NdRu2CP (Cmcm) was studied in r²SCAN, where its magnetization M equals 0.62 Bohr magnetons per atom.

Ba2CaSb2 (P-3m1) was studied in WC (remark: doubtful: the gap is so narrow that the bands may be inverted), where its average electron effective mass equals 0.37 m_0.

HgCd3S3Te (P3m1) was studied in PBEsol, where its atomic volume equals 27.2 Å³/atom.

Within AM05, Pt2Si3 (P63/mmc) is found to have an average DOS within approximately ±0.2 eV of the Fermi level of 0.294 states/eV per atom.

Within r²SCAN+D3(BJ), C16H15 (P-1) is found to have a cell length a of 8.159 angstrom, a lattice constant b of 8.470 angstrom, a c lattice constant of 8.948 angstrom, a crystallographic density D_x of 1.285 g/cm³, an average nearest-neighbor distance of 1.159 angstrom and a smallest first-neighbour distance of carbon of 1.084 angstrom. Experiment gives C16H15 (P-1) a = 8.157, b = 8.816, c = 9.173 Å (single crystal, 100 K, single-crystal X-ray diffraction, on the paper's own axes).

Mg2SnGeP4 (I-4) was studied in AM05, where its orientationally averaged effective hole mass (harmonic average) equals 0.287 m_0.

NbMnAl (P63/mmc) (magnetic ordering: ferromagnetic) was studied in rev-vdW-DF2, where its magnetization M equals 0.65 Bohr magnetons per atom.

Within r²SCAN, Cu4Cd2Ge2SeSTe6 (Cm) (+3% biaxial strain in the (001) plane) is found to have an elastic strain energy of 13.72 meV per atom and an average in-plane stress (tensile positive) of 2.736 GPa.

BTe3O3F15 (P63/m) (-1.5% biaxial strain in the (0001) plane) was studied in HSE06+D3, where its calculated band gap equals 6.50 eV.

Sn2ZrS4Te2 (P-3m1) (under uniaxial strain of -0.75% in the [11-20] direction) was studied in rev-vdW-DF2, where its calculated band gap equals 0.00 eV.

Ti2TaNbCu2Al10 (I4/mmm) was studied in GAM, where its calculated band gap equals 0.00 eV.

Hg2CdTe3 (I4/mmm) (on the lattice of Hg2ZnTe3) was studied in PBEsol, where its average DOS within approximately ±0.2 eV of the Fermi level equals 0.471 states/eV per atom.